First-principles data

According to HSE06, EuZnOSe [P63mc] has a computed band gap of 1.03 eV. At the HSE06 level, YBaNaBr6 [P-31c, trigonal] shows a computed band gap of 5.60 eV. According to HSE06, ScZnKS3 [Cmcm, orthorhombic] has a computed band gap of 3.17 eV. According to HSE06, HfIn2Se3 [P21/m, monoclinic] has a computed band gap of 0.17 eV. At the GW (G0W0 from r2SCAN) level, Cd5Te4S [R3m] shows a computed band gap of 1.37 eV. According to HSE06, FeSnF4 [P-1] has a computed band gap of 3.02 eV. According to HSE06, Fe2Sr2OS2F2 [I4/mmm, tetragonal] has a computed band gap of 3.03 eV. At the HSE06 level, Nd4LiGe4 [Pnma, orthorhombic] (remark: 4f levels left out) shows a computed band gap of 0.00 eV. At the HSE06 level, Np2ClF5 [Immm, orthorhombic] shows a computed band gap of 3.82 eV. According to HSE06, Ag3B5O9 [P212121, orthorhombic] has a computed band gap of 3.25 eV. At the HSE06 level, Ra2SbCl [R-3m, rhombohedral] shows a computed band gap of 1.58 eV. According to HSE06, RuMgCa2O6 [C2/m, monoclinic] has a computed band gap of 0.63 eV. According to HSE06, Pb6SeS5 [C2/m] has a computed band gap of 0.79 eV. According to HSE06, AlScY2S6 [R3, rhombohedral] has a computed band gap of 2.87 eV. According to HSE06, LiAlSe2 [Pna21] has a computed band gap of 4.17 eV. Measurements on LiAlSe2 (Pna21) find a band gap of 3.6 eV (powder, optical band gap). According to HSE06, MoV2RbO8 [P-1, triclinic] has a computed band gap of 1.35 eV.